First-principles data

crystal & space group & method & remark & result & measured \\
\hline
tetragonal BaAu2O4 & No. 88 & r2SCAN+rVV10 & - & D_calc 9.35 g/cm^3; atomisation energy per atom 4.29 eV/atom & - \\
rhombohedral NaMoO2 & No. 166 & DFT-PBE & - & ΔH_f -1.63 eV/atom & - \\
monoclinic FeNiAs4 & No. 10 & DFT-r2SCAN & - & calculated band-gap energy 0.00 eV & - \\
Heusler Pd2ZrIn & - & DFT-PBE & - & magnetic moment 0.00 μB per atom & - \\
rhombohedral Ag2TaNbO6 & No. 146 & r2SCANh & - & ΔH_f -2.17 eV/atom & - \\
triclinic FeF4 (iron(IV) fluoride) & No. 2 & DFT-PBE & - & ΔH_f -1.91 eV/atom & - \\
CaFeO3 & R3 & DFT-r2SCAN & the magnetic order is undecided & largest local moment 3.79 μB; net magnetization 0.00 T; FM stabilisation energy against the most favourable competing order -26 meV per magnetic atom & CaFeO3 (Pnma): ordered moment = 3.5 μB (for Fe, the larger of two Fe moments, in a spiral model, at 15 K, by neutron diffraction, on a powder) \\
triclinic NdTcB2O8 & No. 2 & r2SCAN+rVV10 & - & D_calc 4.02 g/cm^3; energy above the convex hull of competing phases 13 meV atom⁻¹ & - \\
Cu2AsO4 & I-42m & DFT-r2SCAN & - & magnetic moment 0.14 μB per atom & - \\
hexagonal MnNiAs & No. 189 & DFT-r2SCAN & - & G-modulus 52 GPa; Young's modulus (Y) 136 GPa & - \\
LaY4N5 & C2/m & DFT-r2SCAN & - & ΔH_f -1.84 eV/atom & - \\
tetragonal Li3AgS2 & No. 132 & DFT-r2SCAN & - & ΔH_f -1.15 eV/atom & - \\